rigid-ion Morse (force field) run on BaSr3O4 in Pm-3m finished: V/N = 18 Å³/atom
PBE0 run on Pb4SrTe5 in R-3m, no. 166 finished: calculated E_gap = 2.1 eV
PET-OMAD-S (machine-learned potential) run on AgCuZnSnTe4 in Aem2, no. 39 finished: G_Hill = 14.94 GPa, E_VRH = 40.50 GPa, largest normal-mode wavenumber at the simulation cell's Brillouin-zone center = 191.5 cm-1, configurational energy (I-4 ordering taken as zero) = 19.40 meV/atom, Poisson's ratio νH in the Hill approximation = 0.355, aggregate compressional wave velocity VP = 3.318 km/s
PBEsol+DMFT run on CsFe2Bi2 in I4/mmm, no. 139 finished: maximum long-time d-shell magnetic moment in the paramagnetic phase = 2.158 μB, maximum short-time (τ = 0) d-shell moment = 2.510 μB
DD-PBE0 run on SnBrI in Pnma, no. 62, +1% biaxial strain in the (001) plane finished: calculated smallest valence-to-conduction band gap at the same k-point = 3.215 eV
SCAN+rVV10 run on Y2Sc2InN5 in Imm2, no. 44 finished: absorption edge at α = 10 μm⁻¹ = 2.138 eV, 589 nm reflectivity = 30.69 %, n(589 nm) = 3.424, k (589 nm) = 0.434, n(193 nm) = 2.456, k (193 nm) = 1.678
PBEsol run on HfTiRuFe in P4mm, no. 99 finished: enthalpy of formation = -0.6 eV/atom
WC run on Sr3Mg2Cu2As4 in P-3m1, no. 164 finished: mh* (harmonic average over directions) = 0.111 m_e
HSE06+D3 run on alpha-CF4 in C2/c (remark: doubtful: two programs disagree under rVV10) finished: V/N = 13 Å³/atom [experimental value: volume = 13.28 Å³/atom (diffraction)]
PET-OMat-S (machine-learned potential) run on CsKMoBr6 in F-43m, no. 216 finished: compression modulus = 9 GPa
HSE06 run on PbGe2SeTe2 in I4/mmm, no. 139 finished: calculated E_gap = 0.8 eV
HISS run on CSe2 in P4_2/mnm, no. 136, at 2 GPa finished: calculated E_gap = 2.6 eV
rev-vdW-DF2 run on Hf2ZrSnS8 in C2/m, no. 12 finished: V/N = 23 Å³/atom
LDA run on CoPtAgCu in Pmm2, no. 25, on the lattice of CoNiAgCu finished: electronic density of states near the Fermi level (within about 0.2 eV) = 1.050 states/eV per atom, ⟨vF⟩ = 2.782 10⁵ m/s, spin polarization P close to the Fermi level = -57.83 %, largest on-site spin moment = 1.299 μB
PBEsol+SOC run on C4H10Br2CuN10 in P-1, no. 2 finished: magnetic moment per atom = 0.0 Bohr magnetons per atom
HSE06 run on Nb3Mo13 in Amm2, no. 38 finished: V/N = 16 Å³/atom